* orthorhombic CrF$_{2}$ in Pbcn, no. 60: r²SCAN+U+rVV10 enthalpy of formation -2.7 eV atom⁻¹ [observed: CrF2 (P21/c): formation enthalpy -181 kcal/mol, or -2.616 eV/atom (single crystal, 298 K)]
* rhombohedral ordered Hg$_{0.5}$Cd$_{0.5}$O in R-3m, no. 166: r2SCAN meta-GGA magnetization M 0.0 Bohr magnetons per atom
* Rb2C2O4 in Pbam: DFT (PBEsol) volume 16 A^3/atom [observed: volume 16.09 Å³/atom (diffraction)]
* tetragonal HfMn$_{4}$P$_{2}$ in P4$_{2}$/mnm, no. 136: r2SCAN meta-GGA enthalpy of formation -0.6 eV atom⁻¹
* Li2O3(O2) in Cm: r2SCAN meta-GGA (remark: the magnetic order is undecided) largest site-resolved magnetic moment 0.43 μ_B, magnetization 0.34 T, modulus of the electron spin polarization P(E$_{F}$) 100 %, FM stabilisation energy against the most favourable competing order 2 meV per magnetic atom
* orthorhombic PbFe$_{4}$O$_{2}$F$_{10}$ in Amm2, no. 38: r²SCAN+U computed electronic band gap 2.6 eV
* orthorhombic ZrI$_{2}$Cl in Pmmn, no. 59, gap: HSE06, wavelength: 589, thickness: 500: r²SCAN+rVV10 with independent particles and HSE06's gap, at long wavelengths static refractive index in the independent-particle approximation 2.77, static birefringence Δn (IPA) 1.556
* tetragonal Hf$_{3}$OsPt$_{4}$In$_{2}$ in P4/mmm, no. 123: r2SCAN meta-GGA theoretical density 15.89 g cm⁻³, ΔE vs. competing phases 92 meV/atom, crystal binding energy relative to isolated atoms 6.31 eV atom⁻¹, N(E$_{F}$) 0.38 per eV per atom
* tetragonal NaAl$_{4}$As$_{3}$Te$_{2}$ in I-4m2, no. 119: HSEsol magnetization M 0.0 Bohr magnetons per atom
* hexagonal NaZnSb in P-6m2, no. 187: HSE06 hybrid DFT enthalpy of formation -0.3 eV atom⁻¹
* monoclinic Fe$_{8}$Si$_{3}$O$_{16}$ in Cm, no. 8: r²SCAN+U theoretical density 4.70 g cm⁻³, ΔE vs. competing phases 40 meV/atom
* orthorhombic EuIrCu in Imma, no. 74: DFT (PBE) volume 18 A^3/atom
* Ag4Cu4O7 in I-4m2: r2SCAN meta-GGA magnetization M 0.1 Bohr magnetons per atom
* cubic Rb$_{2}$MgSi$_{4}$ in F-43m, no. 216: r2SCAN meta-GGA volume 30 A^3/atom
* Ba2AuAsF2 in P63/mmc: HSE06 hybrid DFT magnetization M 0.0 Bohr magnetons per atom
* chalcopyrite CuBSe$_{2}$: AFQMC on cohesion (against r²SCAN+rVV10) cohesive energy correction ΔE$_{coh}$ from AFQMC -0.18 eV atom⁻¹
* hexagonal Mo$_{3}$TlSb$_{3}$ in P6$_{3}$/m, no. 176, no spin: r²SCAN+rVV10 volume 25 A^3/atom
* LiAu7 in Im-3m: r2SCAN meta-GGA volume 17 A^3/atom
* monoclinic CrFe$_{5}$N$_{2}$ in C2, no. 5: DFT (PBE) theoretical density 7.35 g cm⁻³, ΔE vs. competing phases 72 meV/atom, crystal binding energy relative to isolated atoms 4.99 eV atom⁻¹, N(E$_{F}$) 0.72 per eV per atom
* orthorhombic BeZrO$_{2}$S in C222$_{1}$, no. 20: DFT (PBE) enthalpy of formation -2.4 eV atom⁻¹
* cubic MnOsSi$_{2}$ in Fm-3m, no. 225: r2SCAN meta-GGA computed electronic band gap 0.0 eV
* NaH in Fm-3m: DFT (PBE) theoretical density 1.41 g cm⁻³, ΔE vs. competing phases -196 meV/atom, crystal binding energy relative to isolated atoms 1.87 eV atom⁻¹ [observed: density 1.36 g/cm³ (rock salt, X-ray density), cohesive energy 91.8 kcal/mol (298 K)]
* tetragonal BaSnAs$_{2}$ in I-42d, no. 122, no spin: DFT (PBE) enthalpy of formation -0.6 eV atom⁻¹
* orthorhombic AlSeCl in Pmn2$_{1}$, no. 31: r²SCAN+rVV10 theoretical density 3.03 g cm⁻³, ΔE vs. competing phases -1 meV/atom, crystal binding energy relative to isolated atoms 3.96 eV atom⁻¹ [observed: AlSeCl (monoclinic, P21/m): density 2.43 g/cm³]